Computed values

SnSi2 (I-4m2), (110)-plane biaxial strain: +1.6% by PBEsol → minimum optical phonon frequency ω_min at the Γ point (imaginary modes negative) 62.45 cm^-1
Cs2SnBr6 (Fm-3m) by PBE → bulk modulus B 8 GPa [lab value: bulk modulus 11 GPa (powder, synchrotron X-ray diffraction to 20 GPa)]